Calculated properties

Ag3 F7 Hf1 [#8], Cl_F (site 2 of 5), 14.3% Cl substitution
functional: DD-r2SCANH
computed largest gap near E_F: 5.780 eV
computed electronic gap between occupied and empty levels: 5.780 eV

Pb3 S4 Se2 Sn3 [#2], Au_Sn (next to 3 S and 3 Se), 1 in every 9 substituted
functional: DFT-LDA
remark: doubtful: the cells may differ in a second way, such as a distortion that only some of them made, so their differences needn't come from the stated change
computed largest gap near E_F: 0.332 eV

ordered In0.6Ga0.4N [#44], v_In (q = 0) (site 1 of 2), 30-atom simulation cell
functional: HSE06 hybrid DFT
computed largest gap near E_F: 1.253 eV
computed electronic gap between occupied and empty levels: 1.253 eV
total spin magnetic moment of the cell: 3 μ_B
largest single-site spin moment (m_max): 0.734 μ_B

In1 Na1 Se1 Te1 [#9], v_Te (q = 0), 32-atom simulation cell
functional: vdW-DF2
computed largest gap near E_F: 1.308 eV
computed electronic gap between occupied and empty levels: 1.308 eV

Ge11 Si2 Sn1 [#8], Si_i (q = 0), 42-atom simulation cell
functional: HSE06 hybrid DFT
computed largest gap near E_F: 0.343 eV
computed electronic gap between occupied and empty levels: 0.000 eV

Br4 K1 Rb2 Tl1 [#10], v_Rb (q = 0) (site 1 of 2), 32-atom simulation cell
functional: HSE06 hybrid DFT
computed largest gap near E_F: 3.888 eV
total spin magnetic moment of the cell: 1 μ_B
largest single-site spin moment (m_max): 0.138 μ_B

wurtzite CdS
functional: HSEsol
computed largest gap near E_F: 2.098 eV
computed electronic gap between occupied and empty levels: 2.098 eV
measured: band gap 2.42 eV

Si6 Sn1 [#8], Si_Sn (q = 0) (site 1 of 2), 42-atom simulation cell
functional: HISS
computed largest gap near E_F: 0.661 eV
computed electronic gap between occupied and empty levels: 0.661 eV

As1 Ge1 P1 Zn1 [#9], Se_P, 1 in every 8 substituted
functional: DFT (PBEsol)
computed largest gap near E_F: 0.488 eV
computed electronic gap between occupied and empty levels: 0.000 eV

Hg5 Se1 Te5 Zn1 [#1], Zn_Hg (q = 0) (site 3 of 5), 36-atom simulation cell
functional: HISS
computed largest gap near E_F: 0.468 eV
computed electronic gap between occupied and empty levels: 0.468 eV

CdZn3Se2Te2 [Pmm2], As substituting for Se (next to 4 Zn), 1 in 8
functional: r2SCAN+SOC
computed largest gap near E_F: 1.116 eV
computed electronic gap between occupied and empty levels: 0.000 eV

Ca1 Pb1 Se4 Sr2 [#10]
functional: DD-RSH-CAM
computed largest gap near E_F: 3.367 eV
computed electronic gap between occupied and empty levels: 3.367 eV